DFT results

DFT (PBEsol) predicts that a (100)-oriented surface of tetragonal dimanganese arsenide (P4/nmm, tetragonal) (8.9 Å thick) has a γ_surf of 1.66 J/m^2.
DFT (PBE) predicts that a (001)-oriented surface of cerussite (lead(II) carbonate) (17.1 Å thick) has an E_vac − E_VBM of 5.88 eV.
DFT (PBE) gives substitutional Ag on the Si site in orthorhombic Ge3SiO8 (Cmmm, orthorhombic) (1/4 substitution) a total spin moment m_s of the cell of 1 μ_B and a max. atomic spin moment m_s of 0.367 μ_B.
SCAN predicts that tetragonal NiFeLuB2C (I-4m2, tetragonal) (remark: doubtful) has an electronic density of states near the Fermi level (within about 0.4 eV) of 0.334 states/eV per atom and a spin polarisation of the electronic states near the Fermi level of -47.57 %.
DFT (PBE) predicts that orthorhombic Al4P3As (I212121, orthorhombic) has a mean atomic volume of 21.5 Å³/atom.
HSE06@PBE predicts that a (010)-oriented surface of orthorhombic GaInN2 (Pmc21, orthorhombic) (17.5 Å thick) has an E_vac − E_VBM of 5.88 eV.
DFT-LDA predicts that the (11-20) surface of RhCu (P-6m2) (6.7 Å film) has an electronic density of states near the Fermi level (within about 0.2 eV) of 1.663 states/eV per atom.
DFT-LDA gives a (010)-oriented surface of orthorhombic NiCoSi2 (Pmn21, orthorhombic) (5.2 Å thick) a γ_surf of 3.16 J/m^2.
AM05 gives substitutional Pb on the Li site (3-fold site) in rhombohedral WHfLi2O6 (R3, rhombohedral) (1/8 substitution) (remark: doubtful: it includes the strain energy of another functional's geometry) a substitutional energy of 3.97 eV.
PBE+D3(BJ) predicts that a freestanding sheet of monoclinic Mo3WSeTe7 (Pm, monoclinic) (1 monolayer) has an average nearest-neighbor distance of 2.704 Å, a thickness excluding van der Waals radii of 10.61 Å, a lattice parameter a of 3.429 Å and a unit-cell parameter b of 6.226 Å.
MACE-MPA-0 (machine-learned potential) gives monoclinic SiGeCO6 (P2, monoclinic) a mean atomic volume of 12.5 Å³/atom.
HSE06@PBE gives rhombohedral InAlGa2O6 (R3, rhombohedral) a computed widest gap in the density of states around E_F of 3.947 eV and a computed HOMO-LUMO gap of 3.947 eV.
DFT (PBE) predicts that a (11-20)-oriented surface of rhombohedral potassium bismuth disulfide (R-3m, rhombohedral) (12.3 Å thick) (remark: doubtful: it includes the strain energy of another functional's geometry) has a γ_surf of 0.30 J/m^2.
r2SCAN meta-GGA gives bct elemental silicon (I4/mmm, tetragonal) a mean atomic volume of 21.3 Å³/atom. In experiments on Si (Fd-3m), the volume is 20.02 Å³/atom (300 K, diffraction).
PET-OMat-S (machine-learned potential) predicts that substitutional Sb on the S site in rock-salt cadmium monosulfide (1/16 substitution) has a substitutional energy of 2.24 eV.
PET-OMAD-S (machine-learned potential) gives a (11-20)-oriented surface of rhombohedral Al2AsSb (R3m, rhombohedral) (4.2 Å thick) a γ_surf of 0.57 J/m^2.